compound & space group & case & method & remark & result & observed \\
\hline
Ta3CN2 & Imm2, orthorhombic & +3% biaxial strain parallel to (001) & MACE-MPA-0 (machine-learned potential) & - & volume 11.9 Å³ per atom & - \\
Al2AsSb & P-4m2 & +1% uniaxial strain along [110] & PET-MAD-S 1.6 (machine-learned potential) & - & energy relative to the unstrained cell 0.513 meV/atom; uniaxial stress, positive in tension 0.616 GPa & - \\
L12 Pt3Zn & - & uniaxial [001] strain of +1% & GGA-PBE & - & volume 15.2 Å³ per atom & unstrained Pt3Zn (Pm-3m): volume 14.75 Å³/atom (diffraction) \\
ordered MoS1.5Se0.5 & P3m1, trigonal & - & GFN1-xTB (tight binding) & doubtful: it relaxed to a cell whose proportions differ from the given one's by over 8% & lowest optical phonon at the zone centre (negative if imaginary) 19.82 cm⁻¹ & - \\
ordered In0.25Al0.75N & Pm, monoclinic & +4.5% biaxial strain parallel to (001) & GGA-PBE & - & hole mass (harmonic mean over directions) 3.673 m_e; energy relative to the unstrained cell 47.40 meV/atom; mean in-plane stress, positive in tension 13.64 GPa & - \\
Pt6Ge2Si & P-6, hexagonal & -2.4% biaxial strain parallel to (11-20) & AM05 & - & density of states within about 0.2 eV of the Fermi level 0.193 states/eV per atom & - \\
AgCuIn4 & I422, tetragonal & - & r²SCAN & - & density of states within about 0.2 eV of the Fermi level 0.371 states/eV per atom & - \\
ordered Ga0.5Al0.5P & P-4m2, tetragonal & - & GGA-PBE & - & elastic Debye temperature 472.6 K & - \\
Ba2ZrTiO6 & Pmm2, orthorhombic & pressure: 9 GPa & GGA-PBE & - & theoretical smallest direct gap 2.568 eV & - \\
trigonal Se & P3221, trigonal & +2% biaxial (0001) strain at constant perpendicular cell length & HSE06@PBE & - & theoretical band gap 1.13 eV & unstrained Se (P3121): band gap 1.85 eV (300 K) \\
In3AsSb2 & P3m1, trigonal & - & r²SCAN & doubtful: it includes the strain energy of another functional's geometry & formation energy -0.27 eV per atom & - \\
NbMoTe4 & - & sheet & GGA-PBE & - & density of states within about 0.2 eV of the Fermi level 0.733 states/eV per atom & - \\
VCuBr2F & P2/m, monoclinic & - & LDA & - & density of states within about 0.2 eV of the Fermi level 0.617 states/eV per atom; spin polarisation near the Fermi level 99.57 %; largest spin moment on one atom 2.542 μB & - \\
Cd3PBi & Cmme, orthorhombic & - & PW91 & - & theoretical band gap 0.00 eV & - \\
ZrSi5N8 & Pm, monoclinic & -2.4% biaxial strain parallel to (100) & HSE06@PBE & - & theoretical band gap 3.90 eV & - \\
AlInGa2O6 & Cm, monoclinic & - & GGA-PBEsol & - & theoretical band gap 1.79 eV & - \\